Simulation summary

Crystal & Symmetry & System & Theory & Remark & Result & expt. \\
\hline
YRh$_2$As$_2$ & P4/nmm & neutral Y monovacancy (V$_{\mathrm{Y}}$), 30 atoms/cell & r²SCAN-L & - & electronic density of states near the Fermi level (within about 0.4 eV) 0.595 states/eV per atom & - \\
ZrFe$_4$Al$_8$ & I4/mmm & neutral Fe-on-Al antisite defect (Fe$_{\mathrm{Al}}$) (12-fold site), 26 atoms/cell & r2SCAN & - & electronic density of states near the Fermi level (within about 0.4 eV) 0.426 states/eV per atom; electron spin polarization in an energy window around E$_F$ -21.19 %; total magnetic moment per cell 16.55 μB; largest atomic spin magnetic moment 2.697 μB & - \\
Mg$_3$CdB$_8$ & P6/mmm & - & LAK & - & electronic density of states near the Fermi level (within about 0.4 eV) 0.197 states/eV per atom & - \\
Ca$_2$MgZn$_4$Al$_3$ & C222 & Ni replacing Al (Ni$_{\mathrm{Al}}$) (5-fold site), on 1 of 9 sublattice sites & PBEsol & - & electronic density of states near the Fermi level (within about 0.4 eV) 0.490 states/eV per atom & - \\
Zr$_2$Pd$_9$Cu & P4/mmm & - & vdW-DF2 & - & electronic density of states near the Fermi level (within about 0.4 eV) 0.606 states/eV per atom & - \\
hP12-WB$_2$ & - & - & rev-vdW-DF2 & - & electronic density of states near the Fermi level (within about 0.4 eV) 0.273 states/eV per atom & - \\
La$_2$AgCu$_3$As$_4$ & P-4m2 & neutral O in an interstitial position (O$_{\mathrm{i}}$), 30 atoms/cell & SOGGA & - & electronic density of states near the Fermi level (within about 0.4 eV) 0.229 states/eV per atom & - \\
Sc$_8$Si$_3$Te$_4$Se & R-3m & - & HSEsol & - & electronic density of states near the Fermi level (within about 0.4 eV) 0.257 states/eV per atom & - \\
CaLa$_2$CoO$_6$ & R-3 & Sr replacing La (Sr$_{\mathrm{La}}$), on 1 of 8 sublattice sites & r2SCAN & - & electronic density of states near the Fermi level (within about 0.4 eV) 0.236 states/eV per atom; electron spin polarization in an energy window around E$_F$ -91.64 %; total magnetic moment per cell 5 μB; largest atomic spin magnetic moment 1.255 μB & - \\
BaSrPtGe & R3m & Al substituting for Ge, 1 in 7 & PBEsol & - & electronic density of states near the Fermi level (within about 0.4 eV) 0.782 states/eV per atom & - \\
anti-CdI2-type Ti2O & P-3m1 & - & PBEsol & - & electronic density of states near the Fermi level (within about 0.4 eV) 0.430 states/eV per atom & - \\
L10 NiFe & P4/mmm & Ge replacing Fe (Ge$_{\mathrm{Fe}}$), on 1 of 16 sublattice sites & BEEF-vdW & - & electronic density of states near the Fermi level (within about 0.4 eV) 0.744 states/eV per atom; electron spin polarization in an energy window around E$_F$ -49.52 %; total magnetic moment per cell 48.95 μB; largest atomic spin magnetic moment 2.664 μB & - \\
Hf$_2$ZrSe$_2$Te$_4$ & P3m1 & neutral Se-on-Zr antisite defect (Se$_{\mathrm{Zr}}$), 36 atoms/cell & r2SCAN & - & electronic density of states near the Fermi level (within about 0.4 eV) 0.168 states/eV per atom & - \\
Ag$_4$AlGa & Pmc2$_1$ & - & WC & - & electronic density of states near the Fermi level (within about 0.4 eV) 0.279 states/eV per atom & - \\
Au$_5$Sn & R32 & Fe replacing Sn (Fe$_{\mathrm{Sn}}$), on 1 of 4 sublattice sites & HSE12 & doubtful & electronic density of states near the Fermi level (within about 0.4 eV) 0.250 states/eV per atom; total magnetic moment per cell 3.853 μB & - \\
famatinite-type Cu$_3$SbSe$_4$ & - & - & WC & - & electronic density of states near the Fermi level (within about 0.4 eV) 0.379 states/eV per atom & - \\
WAs$_2$ & C2/m & neutral W self-interstitial (W$_{\mathrm{i}}$), 36 atoms/cell & HSEsol & - & electronic density of states near the Fermi level (within about 0.4 eV) 0.301 states/eV per atom & - \\
Sc$_2$Mo$_2$C$_3$ & P-1 & - & optB86b-vdW & - & electronic density of states near the Fermi level (within about 0.4 eV) 0.398 states/eV per atom & - \\
Ti$_4$Ni$_4$Ge$_3$Si & Pm & Au replacing Ni (Au$_{\mathrm{Ni}}$) (site 1 of 4), on 1 of 8 sublattice sites & r²SCAN+rVV10 & - & electronic density of states near the Fermi level (within about 0.4 eV) 0.536 states/eV per atom & - \\
Ba$_2$Au$_3$Sn$_4$Ge & P-4m2 & - & AM05 & - & electronic density of states near the Fermi level (within about 0.4 eV) 0.374 states/eV per atom & - \\
Rh$_5$Pt$_7$ & C2/m & Pd replacing Pt (Pd$_{\mathrm{Pt}}$) (next to 6 Pt and 6 Rh), on 1 of 21 sublattice sites & HSEsol & - & electronic density of states near the Fermi level (within about 0.4 eV) 1.113 states/eV per atom & - \\
MgIrP & P2$_1$/c & Pt replacing Ir (Pt$_{\mathrm{Ir}}$), with 12.5% platinum & PBEsol & - & electronic density of states near the Fermi level (within about 0.4 eV) 0.234 states/eV per atom & - \\
WMo2O8 & - & neutral W-on-Mo antisite in a sheet, 33-atom cell & AM05 & - & electronic density of states near the Fermi level (within about 0.4 eV) 0.275 states/eV per atom & - \\
La$_3$Au$_8$In$_3$ & C2/m & neutral Au monovacancy (V$_{\mathrm{Au}}$) (6-fold site), 28 atoms/cell & r2SCAN & - & electronic density of states near the Fermi level (within about 0.4 eV) 0.528 states/eV per atom & - \\
MgLa$_2$MoO$_6$ & R-3 & neutral Mg-on-La antisite defect (Mg$_{\mathrm{La}}$), 30 atoms/cell & PBEsol & - & electronic density of states near the Fermi level (within about 0.4 eV) 0.354 states/eV per atom; electron spin polarization in an energy window around E$_F$ 89.32 %; total magnetic moment per cell 5 μB; largest atomic spin magnetic moment 0.950 μB & - \\
HfNi$_2$ZnAl$_4$ & I4/mmm & Ti replacing Hf (Ti$_{\mathrm{Hf}}$), on 1 of 4 sublattice sites & GAM & - & electronic density of states near the Fermi level (within about 0.4 eV) 0.391 states/eV per atom & - \\
MgRh$_2$Al & Fm-3m & neutral C in an interstitial position (C$_{\mathrm{i}}$), 32 atoms/cell & LDA & - & electronic density of states near the Fermi level (within about 0.4 eV) 0.280 states/eV per atom & - \\
TiRhCu & I4mm & - & HISS & - & electronic density of states near the Fermi level (within about 0.4 eV) 0.186 states/eV per atom & - \\
Ga$_3$Al$_3$N$_4$As$_2$ & P3m1 & Ge replacing Al (Ge$_{\mathrm{Al}}$) (next to 3 N), on 1 of 9 sublattice sites & r²SCAN+SOC & - & electronic density of states near the Fermi level (within about 0.4 eV) 0.077 states/eV per atom & - \\
Ba$_2$PdCu$_3$Sb$_4$ & C222 & Sn replacing Sb (Sn$_{\mathrm{Sb}}$) (site 2 of 3), on 1 of 12 sublattice sites & PBEsol & - & electronic density of states near the Fermi level (within about 0.4 eV) 0.380 states/eV per atom & - \\
Sc8C3Se3O & R-3m & - & LDA & - & electronic density of states near the Fermi level (within about 0.4 eV) 0.416 states/eV per atom & - \\
FeB & Cmcm & - & HSE06 & doubtful: the cell isn't fully relaxed & electronic density of states near the Fermi level (within about 0.4 eV) 0.278 states/eV per atom; electron spin polarization in an energy window around E$_F$ -9.51 %; largest atomic spin magnetic moment 2.948 μB & FeB (Pnma): ordered moment = 1.1 μB (for Fe, 4 K, magnetisation) \\